First-principles data

BEEF-vdW gives the (010) facet of SrMgAu (Pnma, #62) (6.7 Å thick film) a WF of 3.25 eV.
DFT (r2SCAN) predicts that the (010) facet of SrCu$_2$In$_5$ (C2/m, #12) (7.8 Å thick film) has a WF of 4.06 eV.
TASK gives the (10$\bar{1}$0) facet of Hf$_3$Pd$_2$In$_3$ (P$\bar{6}$2m, #189) (19.3 Å thick film) a WF of 3.80 eV.
DFT (r2SCAN) gives the (100) facet of MgLa$_2$Y (C2/m, #12) (7.8 Å thick film) a WF of 3.07 eV.
BEEF-vdW predicts that a (100) film of CrP2 (about 7 Å thick, with Mo for the outermost Cr) has a WF of 4.74 eV.
r2SCAN+SOC gives the (0001) facet of Ir$_2$Pt (P$\bar{3}$m1, #164) (20.0 Å thick film) a WF of 5.66 eV.
DFT-PBEsol gives the (110) facet of NbNiAl$_2$ (P4/mmm, #123) (4.0 Å thick film) a WF of 4.40 eV.
vdW-DF-cx predicts that a two-dimensional (2D) nanosheet of 1T-TaS$_2$ (1 ML) has a WF of 5.21 eV. Experimentally, TaS2 (P-3m1) has a work function of 5.2 eV.
DFT-PBEsol gives a (001) thin film of NbRh (~11 Å thick) a WF of 4.40 eV.
r2SCAN+SOC gives the (110) facet of La$_4$CuZn (P4/mmm, #123) (5.2 Å thick film) a WF of 2.87 eV.
r2SCAN+SOC predicts that a two-dimensional (2D) nanosheet of Fe$_2$Ga$_2$S$_5$ (P6$_3$/mmc, #194) (1 ML) (remark: not the ground state) has a WF of 4.16 eV.
hybrid DFT (HSE06) gives a (11$\bar{2}$0) thin film of AuSnAs (~8 Å thick, indexed on the ordered crystal's axes, outermost Au replaced by Li) a WF of 3.79 eV.